DFT results

| Compound | Symmetry | System | Theory | Remark | Result | measured |
|---|---|---|---|---|---|---|
| Rb₂MoSe₄ | Pnma | - | DFT (r2SCAN) | - | ε_∞ 5.00 | - |
| TiBeSi | P6₃/mmc | - | DFT (r2SCAN) | - | minimum over directions of the r2SCAN phonon-limited resistivity ρ at room temperature 10.57 μΩ cm; resistivity anisotropy ρ_max/ρ_min (r2SCAN) 1.42; Ziman resistivity ρ_e-ph at T = 77 K (r²SCAN) 0.97 μΩ cm; phonon-limited temperature coefficient of resistivity α (r2SCAN, 300 K) 0.436 % per K; Drude relaxation time at room temperature (r2SCAN) 32.7 fs; r2SCAN plasma frequency 3.37 eV | - |
| KCO3 | C2 | - | DFT (r2SCAN) | - | atomic volume 16 Å³ per atom | KCO3 (P21/c): volume = 15.44 Å³/atom (diffraction) |
| Ag2AlBS4 | I-4 | - | DFT (PBEsol) | - | E_form -0.5 eV per atom | - |
| lithium hexafluorotantalate | R-3 | - | DFT (r2SCAN) | - | calculated band gap E_g 7.1 eV | - |
| TmZn₃ | Pnma | - | DFT (r2SCAN) | 4f moments left out | magnetic moment per atom 0.0 μB per atom | - |
| Li₂PbBi | Fm-3m | compare: mixture | RPBE against the same mixture | - | RPBE formation energy with respect to the mixture of competing phases 24 meV per atom | - |
| MgAuP | F-43m | - | DFT (r2SCAN) | - | ρ_calc 7.45 g/cm^3; ΔE vs. competing phases 129 meV per atom; D(E_F) 0.08 per eV per atom | - |
| Cs2NaInCl6 | Fm-3m | - | the Bethe-Salpeter equation (on r²SCAN's bands) | - | S_1 exciton binding energy (BSE) 1.074 eV; energy separation from S_1 to the first bright excitonic state 383 meV; energy difference ΔE between the first non-dark singlet state and the lowest singlet state 383 meV; total oscillator strength f_tot of the first bright exciton 1.61 per nm³; oscillator strength of the first bright exciton along its strongest polarization direction 1.6 per nm³; exciton singlet–triplet splitting 195.1 meV | - |
| MgCu2-type YPt₂ | - | - | DFT (r2SCAN) | - | atomic volume 19 Å³ per atom | volume = 18.34 Å³/atom (diffraction) |
| Hf₂BCl₂ | R-3m | - | r²SCAN+rVV10 | - | ρ_calc 7.86 g/cm^3; ΔE vs. competing phases 134 meV per atom; atomisation energy per atom 5.94 eV per atom; D(E_F) 0.36 per eV per atom | - |
| ZnZrS₂Cl₂ | P-3m1 | - | r²SCAN+D4 | - | magnetic moment per atom 0.0 μB per atom | - |
| CdIBr | P3m1 | - | r²SCAN+D4 | - | static dielectric constant ε_0 9 | - |
| NbOCl2 | C2 | gap: G0W0, wavelength: 589, thickness: 500 | r²SCAN+rVV10 with independent particles and G0W0's gap, at 589 nm | - | refractive index at 589 nm (for photon energies below the direct gap) 2.34; double refraction at 589 nm (if that is longer than the direct-gap wavelength) 0.602 | - |
| A15 Nb₃Te | - | - | r²SCAN with the coupling to phonons | - | γ (r2SCAN) 7.77 mJ/(mol K²) | - |
| NaZn2InTe4 | I-42m | - | r²SCAN+rVV10 | - | magnetic moment per atom 0.0 μB per atom | - |
| Cs2PtSn2 | Cmmm | - | r²SCAN+rVV10 | - | lowest principal plasma energy 0.76 eV; planar-surface α_s 66 %; negative of the ratio of the real to the imaginary part of the permittivity at 633 nm 0.00; reflectance at 633 nm 19 %; T_vis (daylight, 10 nm thick film) 71 %; difference in %R between polarizations (λ = 633 nm) 11 points | - |
| tellurium(IV) oxide | P-42₁m | - | hybrid DFT (HSE06) | - | calculated band gap E_g 4.0 eV | TeO2 (amorphous): optical gap = 3.44 eV |
| parkerite-type Ni₃Bi₂Se₂ | - | - | r²SCAN, from the Fermi surface | - | average plasma frequency 3.57 eV | - |
| Ir₂Al₂Ge | P-3m1 | - | DFT (r2SCAN) | - | calculated band gap E_g 0.0 eV | - |
| BiCdO₂Cl | P2₁/m | - | r²SCAN+D4 | - | m_e* 0.72 m_0 | - |
| mercury monochloride | R3m | - | HSE06+D3 | - | E_form -0.6 eV per atom | Hg2Cl2 (calomel, I4/mmm): formation enthalpy = -265.4 kJ/mol, or -0.6877 eV/atom (298.15 K) |
| Y₃Pd₂Pt₄In₃ | C2/m | wavelength: 633, thickness: 10 | DFT (PBEsol) | - | CIE 1976 colour parameter b* 16; chroma √(a*² + b*²) 20; planar-surface α_s 34 %; T_vis (daylight, 10 nm thick film) 50 %; photon-energy span of the hyperbolic band 0.00 eV; difference in %R between polarizations (λ = 633 nm) 11 points | - |
| B₃AsSe₆ | P31m | - | r²SCAN with independent particles and HSE06's gap, at long wavelengths | - | independent-particle birefringence Δn in the long-wavelength limit 0.369; static refractive index in the independent-particle approximation 2.73 | - |
| Th₂O₂Te₃ | P4mm | - | r²SCAN+rVV10, for the best-conducting or the mean polarisation | - | lowest plasmon energy for the most conductive or the average polarisation 15.09 eV | - |
| SrCaICl3 | P21 | - | r²SCAN, of the electrons alone, at long wavelengths | - | n_max − n_min 0.037; refr. index 1.803 | - |
| PaOsPO | P4/nmm | - | PBEsol, harmonic | - | lowest zone-centre optic phonon wavenumber calculated with PBEsol (negative when imaginary) 81 cm^-1; GGA-PBEsol frequency of the top Gamma-point phonon excluding the LO shift 411 cm^-1; PBEsol-calculated frequency of the lowest-lying cell-doubling phonon (negative for an unstable mode) -40 cm^-1; most negative imaginary-mode wavenumber calculated with the PBEsol functional (0 if none) -40 cm^-1; maximum lattice vibrational frequency at the PBEsol level 450 cm^-1 | - |
| LuSbTe | P4/nmm | - | r²SCAN+rVV10 | - | ρ_calc 8.79 g/cm^3; ΔE vs. competing phases 6 meV per atom; atomisation energy per atom 4.43 eV per atom; D(E_F) 0.16 per eV per atom | - |
| PaAu2Al2 | I4/mmm | element: Au | PBEsol, harmonic | - | lowest zone-centre optic phonon wavenumber calculated with PBEsol (negative when imaginary) 51 cm^-1; GGA-PBEsol frequency of the top Gamma-point phonon excluding the LO shift 321 cm^-1; PBEsol-calculated frequency of the lowest-lying cell-doubling phonon (negative for an unstable mode) 42 cm^-1; most negative imaginary-mode wavenumber calculated with the PBEsol functional (0 if none) 0 cm^-1; maximum lattice vibrational frequency at the PBEsol level 341 cm^-1; ⟨ω_ph⟩ from PBEsol 162 cm^-1 | - |
| PbMo2O6 | P4/mmm | - | DFT (r2SCAN) | - | E_form -1.9 eV per atom | - |
| RbSbO₃ | I4₁md | - | DFT (r2SCAN) | - | atomic volume 15 Å³ per atom | - |
| BaPdSi₃ | I4mm | - | r²SCAN, for the best-conducting or the mean polarisation | - | lowest plasmon energy for the most conductive or the average polarisation 13.81 eV | - |